{"formula": "theta-Al2O3", "case": "point defect O_i^0, 30-atom simulation cell, O-rich chemical potentials", "xc": "PBE+D3(BJ)", "remark": "doubtful: it includes the strain energy of another functional's geometry", "defect formation energy [eV]": 2.33}
{"formula": "SnGe3", "sg": "P63mc", "xc": "TPSS", "DOS near EF (about ±0.4 eV) [states/eV per atom]": 0.095}
{"formula": "2-MnP4", "xc": "PBE", "computed largest energy gap near the Fermi level [eV]": 0.413, "computed electronic gap between occupied and empty levels [eV]": 0.413, "expt.": "MnP4 (monoclinic 8-layer (8L), C2/c): band gap = 0.28 eV (single crystal, thermal gap, twice the resistivity activation energy, resistivity vs temperature)"}
{"formula": "α-WSi2", "case": "(100) slab, t_film = 8.1 Å", "xc": "PBE", "work function φ [eV]": 4.98, "expt.": "WSi2 (I4/mmm): work function = 4.62 eV"}
{"formula": "Zn2CdMgS4", "sg": "P3m1, trigonal", "case": "(11-20) slab, t_film = 5.9 Å", "xc": "HSE06@PBE", "computed smallest direct gap [eV]": 3.623}
{"formula": "open-framework Si (Si24)", "case": "point defect V_Si^0 (site 2 of 3), 60-atom supercell, elemental reference states", "xc": "SCC-DFTB (tight binding)", "defect formation energy [eV]": 4.55}
{"formula": "PbCdTe2", "sg": "R-3m", "case": "Bi substituting for Pb, 1 in 7", "xc": "PBE", "length of lattice vector a [angstrom]": 4.492, "lattice parameter c [angstrom]": 21.89, "doped-site bond distance d_avg, averaged over the 6 nearest neighbours [angstrom]": 3.192, "volumetric strain based on volume per atom [%]": -0.156}
{"formula": "SnSeS", "sg": "Imma", "case": "(110) surface, 5.3 Å film", "xc": "HSE06@PBE", "computed band-gap energy [eV]": 1.87, "expt.": "SnSeS (alloy, P-3m1): band gap = 1.59 eV (nanostructure, diffuse reflectance)"}
{"formula": "PtSnS3Se", "sg": "P3m1, trigonal", "case": "point defect Se_S^0 (site 2 of 3), -0.8% biaxial strain in the (0001) plane of the ordered structure, 24-atom supercell", "xc": "HSE06@PBE", "computed largest energy gap near the Fermi level [eV]": 1.044, "computed electronic gap between occupied and empty levels [eV]": 1.044}
{"formula": "osbornite (TiN)", "case": "(001) slab, t_film = 14.7 Å", "xc": "MEAM (force field)", "surface energy σ [J/m2]": 1.30}
{"formula": "Hg5CdS6", "sg": "P31m, trigonal", "xc": "PET-OMat-S+D3(BJ) (machine-learned potential)", "GH [GPa]": 15.30, "isotropic Young's modulus in the Voigt–Reuss–Hill (VRH) scheme [GPa]": 42.07, "highest zone-center phonon frequency of the computed cell [cm⁻¹]": 284.8, "CdS–HgS mixing energy (P63mc endmembers as reference) [meV atom⁻¹]": 1.503, "ν_VRH": 0.375, "polycrystalline longitudinal sound velocity [km/s]": 3.304}
{"formula": "AlInPAs", "sg": "R3m, rhombohedral", "case": "(11-20) slab, t_film = 4.0 Å", "xc": "PET-OMat-S+D3(BJ) (machine-learned potential)", "surface energy σ [J/m2]": 0.67}
{"formula": "CrB-type CaSi", "case": "(001) slab, t_film = 9.7 Å", "xc": "r2SCAN", "remark": "doubtful: it includes the strain energy of another functional's geometry", "surface energy σ [J/m2]": 0.80}
{"formula": "AlInN2", "sg": "P3m1, trigonal", "case": "point defect V_Al^0 (site 1 of 3), 36-atom supercell", "xc": "PBE", "remark": "doubtful: the moment doesn't fit the electron count, so bands are partly filled on this k-mesh", "net spin magnetic moment per cell [μ_B]": 2.875, "maximum local spin moment [μ_B]": 0.433}
{"formula": "AlGa4In3Se8", "sg": "P3m1, trigonal", "case": "point defect Hg_Ga (site 1 of 4), 25% Hg-doped", "xc": "r2SCAN+D3(BJ)", "remark": "doubtful", "net spin magnetic moment per cell [μ_B]": 0.156, "maximum local spin moment [μ_B]": 0.073}
{"formula": "CuAu-type GaInAs2", "case": "point defect Ga_i^0, 32-atom supercell, elemental reference states", "xc": "PBE+D3", "remark": "doubtful: it includes the strain energy of another functional's geometry", "defect formation energy [eV]": 2.37}
{"formula": "fcc Au", "xc": "PBEsol", "average volume per atom [Å³ per atom]": 17.0, "expt.": "volume = 16.88 Å³/atom (293 K, diffraction)"}
{"formula": "eta-Sn4Au", "sg": "Ccce, orthorhombic", "case": "(001) slab, t_film = 6.5 Å", "xc": "PBEsol", "mean nearest-neighbour distance [angstrom]": 2.697, "film thickness (nucleus to nucleus) [angstrom]": 4.855, "closest atom–atom distance [angstrom]": 2.680}
{"formula": "Ti2InN", "sg": "P63/mmc", "xc": "PBEsol", "DOS near EF (about ±0.4 eV) [states/eV per atom]": 0.513}
{"formula": "LaAlTe3", "sg": "I-4m2", "case": "(100) surface, 4.4 Å film", "xc": "PBE+D3(BJ)", "CBM depth below vacuum [eV]": 4.21}
{"formula": "B1 YN", "case": "(110) slab, t_film = 8.6 Å", "xc": "HSE06", "computed smallest direct gap [eV]": 0.851, "expt.": "bulk YN (Fm-3m): smallest direct gap = 1.45 eV (powder, optical absorption edge)"}
{"formula": "LuScO3", "sg": "C2/m, monoclinic", "case": "(001) slab, t_film = 11.7 Å", "xc": "PW91", "computed smallest direct gap [eV]": 3.938}
{"formula": "CsI", "case": "(001)-oriented film, roughly 8 angstroms thick", "xc": "r2SCAN", "CBM depth below vacuum [eV]": 1.00}
{"formula": "Pb8AuLiRh2", "sg": "P422, tetragonal", "xc": "PBE+rVV10L", "DOS near EF (about ±0.4 eV) [states/eV per atom]": 0.501}